A neutral Li interstitial in Cu2O [Pn-3m] (24-atom cell, O-rich) was studied in r2SCAN+D3(BJ), where its ΔE_f equals 0.2 eV.
Within GGA-PBE, the (010) face of orthorhombic FeNiB2 [Amm2] (7.3 Å film) is found to have a D(E) averaged from about 0.2 eV below to about 0.2 eV above E_F of 0.552 states/eV per atom, a spin polarization P close to the Fermi level of -14.86 % and a maximum site-projected spin moment of 2.115 Bohr magnetons.
Within HSE, orthorhombic Ti2ZrVO8 [C222] is found to have a magnetic moment of 0.1 μ_B/atom.
Within GGA-PBE, white tin (Sn) is found to have a D(E) averaged from about 0.2 eV below to about 0.2 eV above E_F of 0.467 states/eV per atom and a ⟨v_F⟩ of 12.94 10⁵ m/s.
GeSiCSn [P3m1] was studied in WC, where its D(E) averaged from about 0.2 eV below to about 0.2 eV above E_F equals 0.070 states/eV per atom.
A sheet of FeGaCl6 [R3] (2 layers) was studied in rev-vdW-DF2 (remark: doubtful: the run may have ended in a false, metastable or unconverged electronic or spin state), where its magnetic moment equals 0.1 μ_B/atom.
The (101) face of rutile (TiO2) (9.9 Å film) was studied in LDA, where its ionization potential (IP) equals 7.1 eV. In experiments on TiO2 (P42/mnm), the ionisation energy is 8.2 eV ((110) face).
A Ge_N (q = 0) center (site 2 of 4) in monoclinic Mg2GeSiN4 [Pc] (32-atom cell, from the pure elements) was studied in MACE-MPA-0 (machine-learned potential), where its ΔE_f equals 5.3 eV.